At the DFT (PBEsol) level, CsGeSe3 (P-1) shows a calculated smallest direct gap of 1.493 eV.
At the LDA+U level, tetragonal Zn2SiO4 (I-42m) (+1% strain along [001], no Poisson relaxation) shows a calculated smallest direct gap of 4.118 eV. Measurements on unstrained Zn2SiO4 (willemite, R-3) find a band gap of 5.4 eV.
At the DSH level, orthorhombic Ba2GeSe4 (Ama2) shows a calculated smallest direct gap of 3.599 eV.
At the HSE06 hybrid DFT level, SrNbNO2 (P4mm) (on the lattice of BaNbNO2) shows a calculated smallest direct gap of 3.302 eV. Measurements on unstrained SrNbNO2 (alloy, I4/mcm) find a band gap of 1.9 eV (optical absorption edge).
According to QSGW, trigonal Te (P3121) (uniaxial [0001] strain of +0.5%) has a calculated smallest direct gap of 1.165 eV. When unstrained Te (P3221) is measured, the band gap is 0.33 eV.
According to r2SCAN meta-GGA, rhombohedral RaPdBr6 (R-3m) has a calculated smallest direct gap of 0.306 eV.
At the WC level, orthorhombic Y2ZrO5 (Cmcm) shows a calculated smallest direct gap of 1.937 eV.
According to HSE06 hybrid DFT, Mg2CuAlSe4 (I-42m) (+3% biaxial strain in the (100) plane) has a calculated smallest direct gap of 2.598 eV, an energy relative to the unstrained cell of 7.836 meV/atom and a mean in-plane stress, positive in tension of 1.701 GPa.
At the HLE17 level, monoclinic Sr6Bi3IBr2 (C2/m) (+4.5% biaxial strain parallel to (001)) shows a calculated smallest direct gap of 1.636 eV.
At the DFT-LDA level, trigonal BSF (P3m1) shows a calculated smallest direct gap of 4.477 eV.
According to DFT (PBEsol), tetragonal CdSiN2 (I-42d) (under 4 GPa) has a calculated smallest direct gap of 2.415 eV.
According to vdW-DF2, cubic Cs3SO4Cl (P-43m) has a calculated smallest direct gap of 3.599 eV.
At the r2SCAN meta-GGA level, rhombohedral CdSiF6 (R-3) (-1% biaxial strain parallel to (10-10)) shows a calculated smallest direct gap of 6.246 eV.
At the HSE06 hybrid DFT level, LaYO4 (Cm) shows a calculated smallest direct gap of 5.758 eV.
At the HSE06 hybrid DFT level, wurtzite SiC (uniaxial [11-20] strain of +0.5%) shows a calculated smallest direct gap of 5.056 eV. In the lab, unstrained SiC (3C, F-43m) shows a smallest direct gap of 6.0 eV (298 K).
At the HISS level, orthorhombic Cs2PtCl2Br2 (Pmm2) shows a calculated smallest direct gap of 4.131 eV, a shear modulus (Hill average) of 5.82 GPa, a Young's modulus (Hill average) of 14.55 GPa, a Poisson's ratio (Hill average) of 0.251, a longitudinal speed of sound in a polycrystal of 2.067 km/s and a transverse speed of sound in a polycrystal of 1.192 km/s.